At the LDA level, a sheet of SnPtS2Se2 [Pm] (3 layers) shows a direction-averaged hole mass mh (harmonic mean) of 0.649 m_e.
At the PBE+D3 level, the (010) surface of MgIn2Sb [Cm] (10.3 Å film) (remark: doubtful: it includes the strain energy of another functional's geometry) shows an E_surf of 0.5 J/m2.
At the r²SCAN level, a (100) slab of orthorhombic ZnSnN2 [No. 29] (14.8 Å thick) (remark: doubtful: the gap is so narrow that the bands may be crossed or inverted) shows a calculated direct band gap of 0.206 eV.
As measured, LiCl (Fm-3m) has a volume of 17.00 Å³/atom (diffraction). At the r²SCAN level, rock-salt LiCl [No. 225] shows a V/N of 16 Å³/atom.
According to rev-vdW-DF2, neutral W on the Se site (site 1 of 3) in trigonal TaWSSe3 [No. 156] (24-atom supercell, referenced to the pure elements) has a ΔEf of 5.0 eV.
According to LDA, a (11-20) slab of trigonal MgZn2O3 [No. 156] (8.0 Å thick) has a mean nearest-neighbor separation of 1.897 angstrom, a separation of the film's two opposite outermost atomic planes of 6.406 angstrom and a shortest interatomic distance of 1.830 angstrom.
According to PBE+D3(BJ), an ultrathin sheet of rhombohedral TiZrPTe2 [No. 160] (2 ML) has a cleavage energy Ecl of 0.6 J/m2.
According to GGA-PBEsol, a (100) slab of tetragonal Cd2Al5 [No. 139] (5.9 Å thick) has a mean nearest-neighbor separation of 2.757 angstrom, a separation of the film's two opposite outermost atomic planes of 4.620 angstrom and a shortest interatomic distance of 2.656 angstrom.
At the GGA-PBE level, monoclinic CaYAgGe [No. 12] shows a ΔHf of -0.5 eV/atom.
According to r²SCAN, a thin (001)-oriented layer of SrS (with a thickness of about 9 Å) has an ionization energy of 4.7 eV.
As measured, BiYO3 (defective fluorite-type cubic, Fm-3m) has a smallest direct gap of 3.6 eV (film, spectroscopic ellipsometry and optical transmission). According to HSE06@PBE, BiYO3 [P3m1] has a calculated E_gap of 3.5 eV.
At the r²SCAN level, a neutral Al vacancy defect in MoAlB MAB phase (supercell of 30 atoms) shows a maximum host-atom displacement of 0.227 angstrom.
According to LDA, a (11-20) slab of rhombohedral YAlO3 [No. 167] (5.3 Å thick) has an ionization energy of 6.6 eV.
According to GGA-PBEsol, the (311) surface of Nb [Im-3m] (5.5 Å film) has a D(E) averaged from about 0.2 eV below to about 0.2 eV above EF of 1.455 states/eV per atom.
At the PBE+D3(BJ) level, an ultrathin sheet of tetragonal CuSnO2 [No. 99] (5 ML) (remark: doubtful: the k-mesh, or the interpolation on it, may be too coarse) shows a cleavage energy Ecl of 0.5 J/m2.
At the GGA-PBE level, tetragonal Sr2Ca2AsPBr2 [No. 139] shows a S-wave velocity of the polycrystalline material of 2.542 km s⁻¹ and an elastic Debye temperature θD of 272.0 K.
At the PBE+D3(BJ) level, hexagonal VWS4 [No. 187] shows a lattice parameter a of 3.146 angstrom and a c-axis length of 11.84 angstrom.
According to PBE+U, an ultrathin sheet of ScFeCl6 has a magnetic moment of 0.6 μB/atom.
At the GGA-PBE level, Fe on the Ga site in zinc-blende GaAs (1-in-16 replacement) (remark: doubtful: the moment doesn't fit the electron count, so bands are partly filled on this k-mesh) shows a net spin magnetisation per cell of 3.889 Bohr magnetons and a largest single-site spin moment (m_max) of 2.951 Bohr magnetons.
According to GGA-PBE, a (001) slab of layered perovskite Sr2VO4 (18.8 Å thick) has a magnetic moment of 0.1 μB/atom.
According to GGA-PBE, O on the N site (site 1 of 4) in monoclinic HfSi2N4 [No. 9] (12.5% O substitution) has a lattice parameter a of 6.286 angstrom, a lattice constant b of 9.770 angstrom, a c-axis length of 5.660 angstrom, a mean dopant–neighbour distance over the 2 closest atoms of 1.754 angstrom and a volume change per atom of 1.099 %.
At the GGA-PBE level, S on the Cl site in rhombohedral RbCl [No. 166] (+1% biaxial strain in the (111) plane, 1/16 doping) shows a net spin magnetisation per cell of 1 Bohr magnetons.
According to GGA-PBE, a (11-20) slab of rhombohedral GaAlSb2 [No. 160] (8.8 Å thick) has a mean nearest-neighbor separation of 2.677 angstrom, a separation of the film's two opposite outermost atomic planes of 7.202 angstrom and a shortest interatomic distance of 2.665 angstrom.
As measured, undoped YNbO4 (C2/c) has an optical gap of 4.1 eV (absorbance spectrum). According to HSE06+D3(BJ)-ATM, a neutral Y vacancy defect in monoclinic YNbO4 (supercell of 24 atoms) has a calculated largest Eg near the Fermi energy of 2.255 eV, a calculated energy gap between occupied and unoccupied states of 1.346 eV, a net spin magnetisation per cell of 3 Bohr magnetons and a largest single-site spin moment (m_max) of 0.644 Bohr magnetons.
At the vdW-DF-cx level, a sheet of 2H-MoTe2 [P63/mmc] (1 layer) shows a cleavage energy Ecl of 0.4 J/m2.
At the GGA-PBEsol level, Co on the Al site in alpha-AlF3 (1-in-8 replacement) shows a substitution energy E_sub of 8.0 eV.
According to BLYP, neutral W on the Mo site in trigonal WMoB [No. 156] (supercell of 27 atoms) has a D(E) averaged from about 0.4 eV below to about 0.4 eV above EF of 0.405 states/eV per atom.
According to MACE-MPA-0 (machine-learned potential), rhombohedral PbCdTe2 [No. 166] (remark: without LO-TO splitting) has a top zone-centre optical mode of 104 1/cm.
At the GGA-PBE level, a thin (100)-oriented layer of MnAlGe (thickness ≈ 10 Å, Cr substituted for the outermost Mn) shows a work function φ of 4.4 eV.
At the GGA-PBE level, a neutral P vacancy defect (next to 3 Al and 1 In) in trigonal In2AlP3 [No. 156] (supercell of 24 atoms) (remark: doubtful: the moment doesn't fit the electron count, so bands are partly filled on this k-mesh) shows a net spin magnetisation per cell of 0.778 Bohr magnetons and a largest single-site spin moment (m_max) of 0.045 Bohr magnetons.
According to SevenNet-0 (machine-learned potential), a (11-20) slab of rhombohedral ZnGeN2 [No. 160] (9.7 Å thick) has an E_surf of 1.0 J/m2.
At the r²SCAN level, the (10-10) surface of delafossite InCuO2 [R-3m] (5.8 Å film) (remark: doubtful: it includes the strain energy of another functional's geometry) shows an E_surf of 1.5 J/m2.